With HSE06, we obtain for Ir2NiSi6 (space group P-3m1) a density of states within about 0.2 eV of the Fermi level of 0.197 states/eV per atom. Calculations on HgCdMg₂Te₄ (space group P3m1) (biaxial ε∥ = -2%, (0001) plane) with r²SCAN yield a volume of 33.8 Å³/atom. With r²SCAN, we obtain for Co₂ZrCa (space group P4/mmm) (at the lattice parameters of CaZrIr₂) (remark: doubtful) a mean Fermi velocity of 3.368 10⁵ m/s. Calculations on ZnHgCd₂Te₄ (space group P4̄m2) with PET-OMAD-S (machine-learned potential) yield a shear modulus (Hill average) of 15.09 GPa, a Young's modulus (Hill average) of 40.44 GPa, an elastic constant C11 of 65.06 GPa, an elastic constant C12 of 24.25 GPa, an elastic constant C13 of 36.47 GPa and an elastic constant C33 of 54.77 GPa. With SevenNet-l3i5 (machine-learned potential), we obtain for ZnPd₂TiLa (space group I4̄m2) a bulk modulus of 97 GPa. With HSE06, we obtain for SiGe (space group P3m1) (at 1.5 GPa) (remark: without LO-TO splitting) a highest zone-center phonon frequency of 429 cm-1. In the lab, Si0.5Ge0.5 (diamond-type random alloy, Fd-3m) shows a highest zone-centre phonon of 490 cm⁻¹ (film, 300 K, Raman scattering). With r²SCAN, we obtain for tetragonal lead titanium oxide (remark: doubtful: two programs disagree under PBEsol) a Poisson's ratio (Hill average) of 0.254 and a longitudinal speed of sound in a polycrystal of 4.030 km/s. In experiments on PbTiO3 (P4mm), the Poisson's ratio is 0.2 (perovskite, ceramic, approximate). With PBEsol, we obtain for LaScCN2O2 (space group P3m1) a shear modulus (Hill average) of 17.83 GPa, a Young's modulus (Hill average) of 50.95 GPa, an elastic constant C11 of 141.6 GPa, an elastic constant C12 of 107.1 GPa and an elastic constant C13 of 92.22 GPa.